ZnCdSSe in No. 25, -1.6% uniaxial strain parallel to [001] / GGA-PBE / lowest zone-center optical phonon frequency (negative if imaginary) 59.96 cm-1
Ge3Si3N8 in No. 5 / GGA-PBE (remark: doubtful) / reciprocal of the direction-averaged inverse hole effective mass 1.503 m_e
SiSn in No. 186, -1% uniaxial strain parallel to [1-100] / B3PW91 / computed E_g^dir 1.221 eV
2H-WSe2 in P63/mmc / GFN1-xTB (tight binding) / reciprocal of the direction-averaged inverse hole effective mass 0.770 m_e; vs experiment: WSe2 (single layer, P63/mmc): hole mass 0.54 m_e (monolayer, film, ARPES)
C3Si5 in No. 156 / PET-OMAD-S (machine-learned potential) / formation energy per atom 0.07 eV atom⁻¹
ZnAgPt2 in No. 47 / GGA-PBEsol / mean atomic volume 14.9 A^3/atom
GaNbO4 in I-4m2 / MACE-MPA-0 (machine-learned potential) / elastic stiffness c44 41.50 GPa / Voigt-Reuss-Hill Poisson ratio ν_VRH 0.371 / polycrystalline longitudinal sound velocity 6.786 km/s / aggregate shear-wave velocity V_S 3.074 km/s / Debye temperature (elastic) 442.2 K
Co7Mn in No. 123, +1.5% uniaxial strain parallel to [100] / PET-OMat-S (machine-learned potential) / strain energy 0.987 meV atom⁻¹ / uniaxial stress σ (positive in tension) 1.870 GPa
mercurous oxide in No. 224 / GGA-PBE / mean atomic volume 24.7 A^3/atom
EuPdTl in Pnma / PBE+U / mean atomic volume 25.7 A^3/atom
InScN2 in No. 164 / MACE-MPA-0 (machine-learned potential) / compression modulus 168 GPa
nickel germanide in No. 194 / SCAN (remark: doubtful: it includes the strain energy of another functional's geometry) / formation energy per atom -0.31 eV atom⁻¹
Ba2SrTi3O9 in Cmmm, +1.2% uniaxial strain along [100] / rigid-ion Morse (force field) / mean atomic volume 12.6 A^3/atom
YGe2SbSe5 in No. 156 / LDA (remark: doubtful: it includes the strain energy of another functional's geometry) / formation energy per atom -0.67 eV atom⁻¹
MnNa2Cl4 in No. 55 / LDA+U / largest on-site spin moment 4.587 Bohr magnetons
Ga7InSe7S in No. 156, [1-100]–[0001] shear strain: +2.25% / r2SCAN+D3(BJ) / ⟨d_NN⟩ 2.457 Å / shortest bond length from S to its first coordination sphere 2.384 Å / d_max from S to its first coordination shell 2.385 Å